Simulation summary

Task: estimate the PET-OMAD-S (machine-learned potential) result for Na2CaGe (space group Fm-3m).
Answer: elastic constant C11 21.33 GPa, elastic constant C12 26.28 GPa and elastic constant C44 28.48 GPa

Q: What does HSE06 hybrid DFT give for VPd6In (space group P4/mmm) (at 10 GPa)?
A: The volume is 14.5 Å³ per atom.

Task: estimate the r2SCAN meta-GGA result for Ba3Cr2O8 (space group R-3m) (+1.5% biaxial strain in the (10-10) plane).
Answer: volume 15.9 Å³ per atom
In the lab, unstrained Ba3Cr2O8 (R-3m) shows a volume of 15.74 Å³/atom (diffraction).

Q: What does PBEsol+SOC give for UAl3 (space group Pm-3m)?
A: The magnetic moment is 0.00 μB per atom.

Task: estimate the vdW-DF3-opt1 result for C4Cl6 (space group C2/m) (at 6 GPa) (remark: doubtful).
Answer: electron effective mass 0.97 electron masses

Task: estimate the PET-OMAD-S (machine-learned potential) result for CaGeTe2 (space group Fd-3m).
Answer: formation energy -0.80 eV per atom

Q: What does DFT-LDA give for CeRu2As2 (space group I4/mmm)?
A: The density of states within about 0.2 eV of the Fermi level is 1.451 states/eV per atom, the spin polarisation near the Fermi level is 36.41 % and the largest spin moment on one atom is 0.355 μB.

Task: estimate the r2SCAN meta-GGA result for SrCuInS3 (space group Cmcm).
Answer: formation energy -1.18 eV per atom

Task: estimate the HLE17 result for NiVO4 (space group P2/c).
Answer: density of states within about 0.4 eV of the Fermi level 0.337 states/eV per atom, spin polarisation near the Fermi level 89.15 % and largest spin moment on one atom 1.045 μB

Task: estimate the PBE+U result for BaNi2HfO6 (space group R-3c).
Answer: lattice constant a 5.233 Å and lattice constant c 37.87 Å

Q: What does DFT (PBEsol) give for PtV2Ge4 (space group R-3m) (on the lattice of PtNi2Ge4)?
A: The density of states within about 0.2 eV of the Fermi level is 0.926 states/eV per atom, the spin polarisation near the Fermi level is 27.15 % and the largest spin moment on one atom is 1.435 μB.

Task: estimate the DFT (PBEsol) result for RaAgSF (space group P4/nmm).
Answer: volume 21.4 Å³ per atom

Task: estimate the SevenNet-0 (machine-learned potential) result for MnCr2SnO6 (space group R3).
Answer: lowest optical phonon at the zone centre (negative if imaginary) 139.0 cm⁻¹

Task: estimate the optB88-vdW result for murdochite-type Cu6PbO8 (at 6 GPa).
Answer: density of states within about 0.4 eV of the Fermi level 0.422 states/eV per atom

Task: estimate the PET-MAD-S 1.6+D3(BJ) (machine-learned potential) result for C4H8N10O8 (space group P-1).
Answer: volume 9.5 Å³ per atom
In experiments on it, the volume is 9.79 Å³/atom (296 K, diffraction).

Task: estimate the r2SCAN meta-GGA result for ScMn2B6 (space group Immm) (spins ferromagnetic).
Answer: lattice constant a 3.036 Å, lattice constant b 6.235 Å, lattice constant c 8.226 Å, density 4.686 g/cm³ and mean distance to the nearest neighbour 1.887 Å

Q: What does MN15-L give for CoAg3 (space group Pm-3m) (remark: doubtful)?
A: The magnetic moment is 0.50 μB per atom.

Task: estimate the HSE06 hybrid DFT result for Pb5SnSe6 (space group P-3m1) (+3% biaxial strain in the (11-20) plane).
Answer: calculated band gap 0.43 eV

Q: What does HSE06 hybrid DFT give for SrPtO3 (space group P6322) (on the lattice of CaPtO3) (remark: doubtful)?
A: The electron effective mass is 1.73 electron masses.

Q: What does PBEsol+DMFT give for LaRhAl4Si2 (space group P4/mmm)?
A: The largest lasting moment of a d shell in the paramagnet is 0.024 μB, the largest instantaneous moment of a d shell is 1.077 μB and the mass enhancement of the quasiparticles is 1.003.

Q: What does vdW-DF-C09 give for KNiO6I (space group P312) (-1.2% uniaxial strain along [0001]) (remark: doubtful)?
A: The hole mass (harmonic mean over directions) is 3.979 m_e.

Task: estimate the rev-vdW-DF2 result for H6SeSBr2 (space group R3m) (-1% biaxial strain in the (0001) plane) (remark: doubtful: it relaxed to a cell whose proportions differ from the given one's by over 8%).
Answer: calculated smallest direct gap 4.191 eV

Task: estimate the r2SCAN meta-GGA result for LiY2Cu2 (space group P4/mbm) (at 4 GPa) (remark: doubtful).
Answer: density of states within about 0.2 eV of the Fermi level 0.756 states/eV per atom

Q: What does HSE03 give for A15 trichromium silicide?
A: The density of states within about 0.2 eV of the Fermi level is 0.470 states/eV per atom.